ordered ZrS₁.₅Se₀.₅ (P3m1, no. 156) by PBE+SOC (remark: doubtful: the gap is so narrow that the bands may be inverted) → hole mass (harmonic mean over directions) 0.277 m_e
Sc₂GeSiO₇ (Cm, no. 8) by optB88-vdW (remark: doubtful) → hole mass (harmonic mean over directions) 2.893 m_e
PbGeTi₂O₆ (I4mm, no. 107), -3% biaxial strain parallel to (001), zero out-of-plane strain by PBE+rVV10L → hole mass (harmonic mean over directions) 0.710 m_e
Ba₂LaTaO₆ (C2/m, no. 12), ε_biax = +2% in the (001) plane by DFT-PBEsol → hole mass (harmonic mean over directions) 1.880 m_e, energy relative to the unstrained cell 6.564 meV/atom, mean in-plane stress, positive in tension 3.405 GPa
NaLaHf₂O₆ (I4̄2m, no. 121), ε_biax = +1% in the (110) plane by DFT-PBE → hole mass (harmonic mean over directions) 1.287 m_e, energy relative to the unstrained cell 2.794 meV/atom, mean in-plane stress, positive in tension 3.454 GPa
Sc₂GaAlO₆ (R3, no. 146), ε_biax = +1.5% in the (0001) plane by DFT-PBEsol (remark: doubtful) → hole mass (harmonic mean over directions) 1.121 m_e
CdHgH3F (Amm2) by DFT-r2SCAN → hole mass (harmonic mean over directions) 0.496 m_e
2H-WSe2 (P63/mmc), -0.5% biaxial strain in the (0001) plane by PBE+D3(BJ) → hole mass (harmonic mean over directions) 0.854 m_e, energy relative to the unstrained cell 0.775 meV/atom, mean in-plane stress, positive in tension -1.189 GPa; vs experiment: WSe2 (monolayer, P63/mmc): hole mass 0.45 m_e (monolayer, temperature dependence of Shubnikov-de Haas oscillation amplitude)
Hf₃SnO₈ (Pmm2, no. 25), +2% [100] uniaxial strain, lateral dimensions fixed by DFT-PBEsol (remark: doubtful) → hole mass (harmonic mean over directions) 1.899 m_e
ordered Sc₀.₅Ga₀.₅N (P3m1, no. 156) by GLLB-SC (remark: doubtful) → hole mass (harmonic mean over directions) 2.462 m_e
KCaLuH₆ (P6̄m2, no. 187) by optB86b-vdW → hole mass (harmonic mean over directions) 0.815 m_e
Rb₂TaNbO₆ (Fm3̄m, no. 225) by SCAN (remark: doubtful) → hole mass (harmonic mean over directions) 1.444 m_e
cobalt blue (CoAl₂O₄), uniaxial strain ε = -3.6% along [110] by DFT-r2SCAN (remark: doubtful) → hole mass (harmonic mean over directions) 4.279 m_e
K₂AgBi (Cmcm, no. 63), uniaxial strain ε = -1.5% along [100] by GLLB-SC → hole mass (harmonic mean over directions) 1.679 m_e
Hg₃S₂Se (P3m1, no. 156) by mBJ → hole mass (harmonic mean over directions) 0.147 m_e
PbCdSe₂ (R3̄m, no. 166), ε_biax = +3% in the (0001) plane by DFT-PBEsol (remark: doubtful: the gap is so narrow that the bands may be inverted) → hole mass (harmonic mean over directions) 0.230 m_e
Mg₂C (Fm3̄m, no. 225) by DFT-PBEsol (remark: doubtful) → hole mass (harmonic mean over directions) 0.339 m_e
ordered Cd₀.₅Hg₀.₅Cl₂ (C2/m, no. 12) by BLYP+D3 (remark: doubtful) → hole mass (harmonic mean over directions) 1.272 m_e
zincblende BN, under 3 GPa pressure by optB88-vdW → hole mass (harmonic mean over directions) 0.536 m_e
Sn3GeO4 (C2/m) by GLLB-SC → hole mass (harmonic mean over directions) 1.243 m_e
KScZr2O6 (Amm2) by DFT-r2SCAN → hole mass (harmonic mean over directions) 1.804 m_e
WMoSSe₃ (Pmn2₁, no. 31), ε_biax = -0.5% in the (010) plane by PBE+D3(BJ) → hole mass (harmonic mean over directions) 0.856 m_e, energy relative to the unstrained cell 0.841 meV/atom, mean in-plane stress, positive in tension -1.234 GPa
CdF₂ (P6₂22, no. 180) by PBEsol+D3 → hole mass (harmonic mean over directions) 2.241 m_e
YNbO₄ (Cmmm, no. 65) by DFT-PBEsol → hole mass (harmonic mean over directions) 2.255 m_e, shear modulus (Hill average) 77.11 GPa, Young's modulus (Hill average) 202.8 GPa